r2SCAN gives Ir2Mn in Pnma a heat of formation of -0.29 eV atom⁻¹.
r2SCAN gives Zr4Th2H13 in Imm2 a ρ of 7.28 g/cm^3, an energy relative to competing phases of 34 meV/atom, a cohesive energy of 3.99 eV atom⁻¹ and a density of states at the Fermi level of 0.36 per eV per atom.
r2SCAN gives EuF2 (europium difluoride) in P6_3mc an average volume per atom of 15.9 Å^3/atom. Measurements on EuF2 (Fm-3m) find a volume of 16.23 Å³/atom (diffraction).
r2SCAN gives BeCo3P2 in P2_12_12_1 a ρ of 6.99 g/cm^3, an energy relative to competing phases of 105 meV/atom, a cohesive energy of 4.47 eV atom⁻¹ and a density of states at the Fermi level of 0.17 per eV per atom.
r2SCAN predicts that Al4NiSc in Cmcm has an average volume per atom of 16.0 Å^3/atom.
r2SCAN predicts that VSrNaO4 in P2_1/c has a ρ of 3.75 g/cm^3, an energy relative to competing phases of -12 meV/atom and a cohesive energy of 5.54 eV atom⁻¹.
r2SCAN gives IrAcSi3 in I4mm a heat of formation of -0.82 eV atom⁻¹.
r2SCAN+U predicts that PdFeCsF6 in Pmmm has a net spin moment of 0.00 μ_B/atom.